We ran BEEF-vdW on Pb2GeSi (R3m) (on the lattice of Sn2GeSi) and found that its mean density of states in a window of roughly ±0.2 eV centred on EF is 0.188 states/eV per atom.
When MnPd₂Ga (Fm-3m, No. 225) is calculated with PBEsol+SOC, the mean density of states in a window of roughly ±0.2 eV centred on EF is 0.487 states/eV per atom, the largest atomic spin magnetic moment is 3.733 μB and the maximum magnitude of the site-projected orbital moment is 0.013 μB.
We ran DFT-HSE06 on CsGeBiI6 (P-31c) and found that its heat of formation is -0.80 eV atom⁻¹.
When ZrMnGaC (P-6m2, No. 187) is calculated with MACE-MPA-0 (machine-learned potential), the frequency of the lowest Γ-point optical mode (negative values denote imaginary frequencies) is 74.12 cm^-1.
We ran DFT-PBEsol on Co2Pd3Fe (Pmm2) (-1% uniaxial strain along [001]) and found that its mean density of states in a window of roughly ±0.2 eV centred on EF is 0.998 states/eV per atom, its spin polarization ratio near the Fermi energy is -73.05 % and its largest atomic spin magnetic moment is 3.024 μB.
We ran DFT-HSE06 on Hf₆RuRh (I4/mmm, No. 139) and found that its B0 is 136 GPa.
When CdI₃ (C2, No. 5) ((100) plane strained biaxially by +2.4%, remaining dimensions unchanged) is calculated with DFT-HSE06, the calculated minimum direct band gap is 2.896 eV and the median of the optical transition energies is 6.322 eV.
We ran DFT-PBEsol on YSe (Pm-3m, No. 221) (remark: without LO-TO splitting) and found that its highest phonon wavenumber at q = 0 (without LO–TO splitting) is 142 cm^-1.
We ran MACE-MPA-0 (machine-learned potential) on Zr₅Zn (P4/mmm, No. 123) and found that its C44 is 53.68 GPa, its ν_VRH is 0.372, its polycrystalline longitudinal sound velocity is 4.345 km s⁻¹, its polycrystalline shear wave velocity is 1.960 km s⁻¹ and its ΘD (elastic) is 235.6 K.
We ran DFT-PBEsol on NbCo₄Ti₅ (P4/mmm, No. 123) (pressurized to 9 GPa) and found that its total magnetic moment per atom is 0.00 Bohr magnetons per atom.
We ran DSH on ZrGeO₄ (P4/nbm, No. 125) ((001) biaxial strain, ε = -1%) and found that its calculated electronic band gap is 6.60 eV.
We ran DFT-HSE06 on Ti₄CrN₄ (I4/m, No. 87) ((001) plane strained biaxially by +3.6%, remaining dimensions unchanged) and found that its mean density of states in a window of roughly ±0.2 eV centred on EF is 0.314 states/eV per atom, its spin polarization ratio near the Fermi energy is 13.64 %, its largest atomic spin magnetic moment is 2.914 μB, its energy difference ΔE with respect to the unstrained lattice is 37.16 meV per atom and its mean in-plane stress (negative in compression) is 14.85 GPa.
We ran DFT-PBEsol on Ca (I4/mmm) and found that its atomic volume is 40.4 Å^3/atom. Experiment gives Ca (Fm-3m) a volume of 43.93 Å³/atom (298 K, diffraction).
When GdSb₂O₄Cl (P4/mmm, No. 123) is calculated with N12, the largest atomic spin magnetic moment is 6.729 μB.
We ran HSE03 on TmMn₂Ge₂ (I4/mmm, No. 139) ((110) biaxial strain, ε = -3%) and found that its calculated electronic band gap is 0.00 eV.
We ran PBEsol+DMFT on CuAl2-type FeGe₂ (applied [110]–[001] shear of +4.5%) and found that its largest persistent d-electron local moment in the paramagnet is 0.815 μB, its maximum instantaneous local moment of a d shell is 1.833 μB and its ratio of the quasiparticle effective mass to the band mass is 2.299.
We ran DFT-PBEsol on ScZn₄As₂ (P4₂/mnm, No. 136) and found that its mean density of states in a window of roughly ±0.4 eV centred on EF is 0.476 states/eV per atom.
We ran DFT-r2SCAN on SrRhPdO6 (P312) and found that its total magnetic moment per atom is 0.33 Bohr magnetons per atom.
We ran DFT-HSE06 on Al₇P₆Sb (Cm, No. 8) (+1.5% axial strain along [010] at fixed cross-section) and found that its calculated electronic band gap is 1.34 eV.
We ran rVV10 on C₁₈H₁₀F₂N₂O₄ (P2₁/c, No. 14) and found that its calculated electronic band gap is 0.00 eV.
When Na₂SiMoN₄ (I-4, No. 82) ((001) biaxial strain, ε = +3%) is calculated with vdW-DF-C09, the atomic volume is 13.9 Å^3/atom.
When Y3AsS3 (Cm) (on the lattice of In3AsS3) is calculated with evGW0@r2SCAN, the strong-absorption onset (α = 10 μm⁻¹) is 3.180 eV, the reflectance R at λ = 589 nm is 18.84 %, the 589 nm refractive index is 2.534, the k (589 nm) is 0.000, the 193 nm refractive index is 2.090 and the k (193 nm) is 1.687.
We ran DFT (LDA) on Pt₂NiAl₃ (P-4m2, No. 115) and found that its atomic volume is 16.0 Å^3/atom.
When C₁₀H₄Cl₂N₄S₄ (P2₁/c, No. 14) is calculated with rVV10, the heat of formation is 0.09 eV atom⁻¹.
When W₂As₂Se (R-3m, No. 166) is calculated with rev-vdW-DF2, the atomic volume is 18.0 Å^3/atom.
When ZrNi8 (I4/mmm) (spins alternating (001) planes) is calculated with DFT-PBEsol, the atomic volume is 11.4 Å^3/atom.
When Hg₂Mg₃S₄Se (R3m, No. 160) (applied [11-20]–[0001] shear of +4.5%) is calculated with DFT-r2SCAN, the harmonic average of the effective mass of holes over crystal directions is 0.363 m_e, the energy difference ΔE with respect to the unstrained lattice is 2.382 meV per atom and the shear component of the stress tensor is 0.691 GPa.
When CoPtF₆ (P-31c, No. 163) is calculated with DFT-PBEsol, the frequency of the lowest Γ-point optical mode (negative values denote imaginary frequencies) is 84.79 cm^-1.
When Ag₁₂CuAu (Cmmm, No. 65) (+1% axial strain along [100] at fixed cross-section) is calculated with DFT-PBEsol, the mean density of states in a window of roughly ±0.4 eV centred on EF is 0.265 states/eV per atom.
When PbSi5Ge6 (C222) is calculated with DFT-r2SCAN, the calculated minimum direct band gap is 0.424 eV.
We ran BLYP on Ba₃Fe₂SnO₉ (P-3m1, No. 164) and found that its total magnetic moment per atom is 0.53 Bohr magnetons per atom.
When MnPtNi₄ (Cmmm, No. 65) is calculated with DFT-PBEsol, the mean density of states in a window of roughly ±0.2 eV centred on EF is 1.036 states/eV per atom, the spin polarization ratio near the Fermi energy is -32.43 % and the largest atomic spin magnetic moment is 3.273 μB.